DFT results

Na2SrPbCl6 [R3], +1.12% shear strain between [11-20] and [1-100]; mBJ; computed minimum direct band gap: 5.634 eV
Al₄Te₂SeS [#160]; HISS; computed minimum direct band gap: 2.736 eV
Pb₅SnTe₆ [#12], (100)-plane biaxial strain: +1.5%; LDA; computed minimum direct band gap: 0.412 eV
W₂MoS₄Se₂ [#187]; HSEsol; computed minimum direct band gap: 1.480 eV
TlAsF₆ [#148], (112̄0)-plane biaxial strain: +1.5%; r²SCANh; computed minimum direct band gap: 6.386 eV
BiSBr [#11], (100)-plane biaxial strain: +1.6%; HSE06+D3; computed minimum direct band gap: 2.576 eV; E_strained − E_unstrained: 1.612 meV/atom; mean in-plane stress (negative in compression): 0.507 GPa [lab value: BiSBr (Pnma): smallest direct gap = 2.03 eV (film, photothermal deflection spectroscopy)]
BeZn₄S₃Te₂ [#160], (101̄0)-plane biaxial strain: -1%; HSE06; computed minimum direct band gap: 1.375 eV; E_strained − E_unstrained: 1.568 meV/atom; mean in-plane stress (negative in compression): -1.138 GPa
K₂CdSiS₃Te [#8], in the unit cell of Ag₂CdSiS₃Te; mTASK; computed minimum direct band gap: 2.918 eV
BaMn₂Bi₂ [#139], under 1.5 GPa pressure; HISS; computed minimum direct band gap: 0.945 eV; highest spin moment of any atom: 4.666 μB [lab value: BaMn2Bi2 (ThCr2Si2-type, I4/mmm) at ambient pressure: ordered moment = 3.83 μB (single crystal, for Mn, 4 K, single-crystal neutron diffraction)]
CsPbI3 [I4/mcm]; HSE06; computed minimum direct band gap: 2.070 eV
NaAgCdSiO₄ [#82]; evGW0@PBEsol; computed minimum direct band gap: 3.200 eV
Ba2BiNbO6 [C2/m]; r²SCAN+D3(BJ)-ATM; computed minimum direct band gap: 2.400 eV [lab value: Ba2BiNbO6 (double perovskite, R-3): smallest direct gap = 3.24 eV (film, UV-vis transmission and reflection)]
zinc-blende GaN [#216], (110)-plane biaxial strain: +3%; HSE06; computed minimum direct band gap: 2.459 eV [lab value: unstrained GaN (zincblende, F-43m): band gap = 3.28 eV]
Cd₂Zn₃Se₅ [#160], in the unit cell of Cd₂Zn₃S₅; HSE06; computed minimum direct band gap: 2.080 eV
Hg₅Zn₂Te₇ [#119]; HSE06; computed minimum direct band gap: 0.436 eV
HgZn₂SeTe₂ [#156]; HSE06; computed minimum direct band gap: 0.495 eV; hole effective mass (harmonic mean over directions): 0.171 m_e
RbTlSe [R3m]; PBEsol; computed minimum direct band gap: 1.699 eV
AgCl₃ [#166]; HSE06; computed minimum direct band gap: 2.228 eV
orthorhombic FeS₂; HSE06; computed minimum direct band gap: 3.059 eV
Y₂AgP₂O [#12]; HSE06; computed minimum direct band gap: 0.424 eV; hole effective mass (harmonic mean over directions): 0.380 m_e
Ba2AuP [R-3m]; HSE06; computed minimum direct band gap: 1.133 eV
tetradymite (Bi₂Te₂S) [#166], under +3.38% shear between [11̄00] and [0001]; TASK; computed minimum direct band gap: 1.066 eV [lab value: unstrained Bi2Te2S (R-3m): band gap = 0.22 eV (polycrystal, from the Seebeck coefficient against temperature)]
TlSnGaF₆ [#143]; DSH; computed minimum direct band gap: 7.184 eV
CdZn₄Te₅ [#44]; r2SCAN; computed minimum direct band gap: 1.578 eV